Computed values

compound & space group & case & method & remark & result & experiment \\
\hline
B20 cobalt monosilicide & P2$_{1}$3 & +4.5% shear strain between [001] and [110] & GFN1-xTB (tight binding) & - & lowest optical phonon at the zone centre (negative if imaginary) 160.9 cm⁻¹ & - \\
Co1 Cu8 Ni3 & Pm$\bar{3}$m & - & SevenNet-l3i5 (machine-learned potential) & - & formation energy 0.43 eV/atom & - \\
Nb1 Re1 S2 Se2 & P$\bar{6}$m2 & -1.5% biaxial strain in the (0001) plane & DFT-LDA & - & density of states within about 0.2 eV of the Fermi level 0.740 states/eV per atom & - \\
Ni1 Ti2 & Fm$\bar{3}$m & on the lattice of NiCu2 & DFT-LDA & - & density of states within about 0.2 eV of the Fermi level 1.494 states/eV per atom; mean Fermi velocity 2.614 10⁵ m/s; largest spin moment on one atom 0.000 μB & - \\
Ge1 Si3 & Imm2 & - & GFN1-xTB (tight binding) & - & volume 22.6 Å³/atom & - \\
Co2P & Pnma & +1.2% biaxial strain in the (100) plane & DFT (PBEsol) & - & lattice constant a 5.322 Å; lattice constant b 3.510 Å; lattice constant c 6.610 Å; density 8.005 g/cm³; mean distance to the nearest neighbour 2.179 Å; shortest distance from Co to its first shell of neighbours 2.146 Å & Co2P (oP12, Pnma): a = 5.67 Å (on the paper's own axes); unstrained Co2P (Pnma): density = 7.55 g/cm³ (theoretical density) \\
Se4 Ti1 Zr1 & - & two-dimensional (2D) nanosheet, -0.8% biaxial strain in its plane & GFN1-xTB (tight binding) & - & energy relative to the unstrained cell 0.828 meV/atom; mean in-plane stress, positive in tension -0.362 N/m & - \\
HfWO4 & Pmn21 & - & revPBE & - & density of states within about 0.4 eV of the Fermi level 0.354 states/eV per atom & - \\
rock salt silver(I) chloride & - & - & DFT (PBE) & - & formation energy -0.48 eV/atom & formation enthalpy = -127.07 kJ/mol (cerargyrite, 298 K) \\
α-quartz beryllium fluoride & - & - & DFT (PBE) & - & mean electronic relative permittivity 1.822; long-wavelength refractive index (mean over directions) 1.350; birefringence (extraordinary less ordinary index) 0.003 & BeF2 (amorphous): refractive index = 1.275 (visible light, printed wavelength doubtful) \\
C2 Ge1 Si3 & Imm2 & +1.6% uniaxial strain along [100] & PET-MAD-S 1.6 (machine-learned potential) & - & volume 13.2 Å³/atom & - \\
rock salt sodium bromide & Fm$\bar{3}$m & - & MACE-MPA-0+D3(BJ) (machine-learned potential) & - & volume 25.8 Å³/atom & volume = 26.64 Å³/atom (diffraction) \\
Fe1 Ga1 Mo1 & I4mm & - & DFT (PBE) & doubtful & computed band gap 0.00 eV & - \\
La2 Lu1 O6 Sc1 & P3m1 & - & vdW-DF2 & - & volume 15.4 Å³/atom & - \\
Ag1 Al3 & Cmmm & - & DFT (PBEsol) & - & lattice constant a 5.684 Å; lattice constant b 8.004 Å; lattice constant c 2.869 Å; density 4.803 g/cm³; mean distance to the nearest neighbour 2.842 Å & - \\
Br1 Cl3 Li4 & C2/m & +2.4% biaxial strain in the (010) plane & PET-OMat-S+D3(BJ) (machine-learned potential) & - & energy relative to the unstrained cell 4.346 meV/atom; mean in-plane stress, positive in tension 1.695 GPa & - \\
K1 Li1 O6 Ta2 & R32 & - & DFT (PBEsol) & - & volume 11.9 Å³/atom & - \\
Ti3VO8 & C2/m & +1.5% biaxial strain in the (100) plane & DFT (PBEsol) & - & volume 10.3 Å³/atom & - \\
Ga1 N3 Sc2 & Immm & - & r2SCAN meta-GGA & - & computed smallest direct gap 2.104 eV & - \\
Al1 Ga1 Mg1 O4 & Imma & -2.4% uniaxial strain along [100], other dimensions held & PBE+D4 & doubtful & hole mass (harmonic mean over directions) 1.599 m_e & - \\
Se5 V2 & I4/mmm & - & RPBE & doubtful: it includes the strain energy of another functional's geometry & formation energy -0.15 eV/atom & - \\
Hf1 La2 Mn1 O6 & P4/mmm & at 3 GPa & PBE+U & - & net magnetic moment 0.46 μB/atom & - \\
Cr3CoPdNi & P4mm & - & DFT (PBE) & doubtful & formation energy 0.23 eV/atom & - \\
Al2 La1 Lu1 O6 & I$\bar{4}$2m & +3% biaxial strain in the (001) plane & r2SCAN meta-GGA & - & energy relative to the unstrained cell 18.32 meV/atom; mean in-plane stress, positive in tension 8.861 GPa & - \\
L12 PdFe3 & Pm-3m & - & r²SCAN+rVV10 & - & lowest optical phonon at the zone centre (negative if imaginary) 126.3 cm⁻¹ & - \\
Co4 Fe2 Mn1 Ni5 & Pmmm & - & DFT (PBEsol) & - & lattice constant a 3.494 Å; lattice constant b 3.496 Å; lattice constant c 10.38 Å; density 9.117 g/cm³; mean distance to the nearest neighbour 2.450 Å; shortest distance from Fe to its first shell of neighbours 2.444 Å & - \\
Ge2 Hf1 Ni1 & Pmn2$_{1}$ & -1.2% uniaxial strain along [001] & DFT (PBEsol) & - & volume 15.5 Å³/atom & - \\
rock salt scandium mononitride & - & - & vdW-DF2 & - & shear modulus (Hill average) 140.8 GPa; Young's modulus (Hill average) 333.6 GPa; elastic constant C11 335.4 GPa; elastic constant C12 97.00 GPa; elastic constant C44 157.3 GPa & - \\
Nb1 Si8 Ti3 & C222 & - & SCAN & - & density of states within about 0.4 eV of the Fermi level 0.263 states/eV per atom & - \\
In4 S1 Se1 Te2 & Pm & - & PBE+D3(BJ) & - & lowest optical phonon at the zone centre (negative if imaginary) 33.55 cm⁻¹ & - \\
Al1 As1 In1 P1 & Pmm2 & - & WC & without LO-TO splitting & highest zone-center phonon frequency 401 cm-1 & - \\
LiCo3Pt4O12 & Im-3 & - & PBE+U & - & volume 10.8 Å³/atom & - \\